First-principles data

1. Ni₂AuSn₄ [#166]: r2SCAN (remark: not checked against measurements) electron-phonon coupling parameter 0.280, λtr (∥ a) 0.289, transport EPC constant λtr (c axis) 0.296, logarithmic mean phonon energy, ω_log 12.2 meV
2. C14 YOs₂ [#194]: PBEsol (remark: not checked against measurements; the phonons aren't converged; the lattice has imaginary phonons at 295 K in one or more functionals) electron-phonon coupling parameter 1.16, λtr (∥ a) 1.15, transport EPC constant λtr (c axis) 1.08, logarithmic mean phonon energy, ω_log 11.3 meV [measured: electron–phonon coupling constant = 0.63 (hexagonal Laves C14, MgZn2-type, by McMillan's formula, heat capacity with McMillan inversion)]
3. tetragonal tungsten monoboride: r2SCAN (remark: not checked against measurements) electron-phonon coupling parameter 0.465, λtr (∥ a) 0.529, transport EPC constant λtr (c axis) 0.447, logarithmic mean phonon energy, ω_log 24.6 meV